Simulation summary

Q: What does r²SCAN+rVV10 give for ordered Sr0.5Ca0.5CO3 (Pmc21, No. 26)?
A: The volume is 11.8 Å³ per atom.
In experiments on it, the volume is 12.24 Å³/atom (diffraction).

Task: estimate the DFT-r2SCAN result for orthorhombic NiScP (Pnma).
Answer: volume 13.8 Å³ per atom

Q: What does DFT-r2SCAN give for Ba3Ti2O7 (Fmm2)?
A: The volume is 14.4 Å³ per atom.

Q: What does DFT-r2SCAN give for tetragonal Zr$_{3}$S (P4$_{2}$/n)?
A: The volume is 19.3 Å³ per atom.